With GGA-PBEsol, we obtain for stannic selenide (SnSe2) [#43] a volume per atom of 33.5 A^3/atom. When SnSe2 (P-3m1) is measured, the volume is 25.74 Å³/atom (diffraction).